Simulation summary

Calculations on Cs2CdPbBr6 in P4/mmm, tetragonal (+1.5% (100) biaxial strain) with GGA-PBEsol yield a computed band gap of 0.6 eV. With AM05, we obtain for zinc-blende MgS a computed band gap of 3.4 eV. Experiment gives CuSbSe2 (orthorhombic, Pnma) an optical gap of 1.05 eV (single crystal, solvothermally grown). Calculations on chalcostibite-type CuSbSe2 (+3% biaxial (001) strain at constant perpendicular cell length) with GLLB-SC yield a computed band gap of 1.2 eV. Measurements on ZnS (sphalerite, F-43m) find a band gap of 3.8 eV (p-type). Calculations on zinc-blende ZnS in F-43m (-1% biaxial strain in the (111) plane) with PBE0@PBE yield a computed band gap of 4.1 eV. Calculations on a 2D slab of Sn2ZrS6 (in the unit cell of Sn2GeS6) with HSE yield a computed band gap of 1.8 eV. Calculations on half-Heusler ScAuSn in F-43m, cubic (+1.5% uniaxial deformation along [001]) with HSE yield a computed band gap of 0.3 eV. Calculations on LiAgClBr in P4/mmm, tetragonal (-1.2% (100) biaxial strain) with PBE+D3 yield a computed band gap of 1.0 eV. Calculations on Na2LiClBr2 in P3m1, trigonal (-3% biaxial (0001) strain at constant perpendicular cell length) with HSE06@PBE yield a computed band gap of 5.5 eV. As measured, In0.5Ga0.5As (alloy) has a band gap of 0.8 eV (polycrystal, 100 K, direct, n = 5e16 to 2.5e18 cm-3, photoconductivity). With r²SCAN, we obtain for CuPt-type In0.5Ga0.5As (remark: doubtful: the gap is so narrow that the bands may be crossed or inverted) a computed band gap of 0.1 eV. Calculations on ordered In1.5Al0.5O3 in R3, rhombohedral with HSE06@PBE yield a computed band gap of 3.4 eV. With HSE, we obtain for TiSiO4 in Cmmm, orthorhombic a computed band gap of 2.7 eV. As measured, PtO2 (P-3m1) has a band gap of 1.3 eV (film, optical). With HSE06@PBE, we obtain for alpha-PtO2 in P63mc, hexagonal (-1% uniaxial deformation along [1-100]) a computed band gap of 2.9 eV. With HSE06@PBE, we obtain for Sn2OS in P-4m2, tetragonal a computed band gap of 0.6 eV. With HSE06@PBE, we obtain for ordered CdS0.5Se0.5 in P-4m2, tetragonal (+1.5% (001) biaxial strain) a computed band gap of 1.6 eV. Calculations on LaBiAl2O6 in I-42m, tetragonal (-0.5% uniaxial deformation along [001]) with LAK yield a computed band gap of 3.3 eV. With GLLB-SC, we obtain for Li6TeO6 in R-3 (+3.6% biaxial strain in the (0001) plane) a computed band gap of 5.7 eV.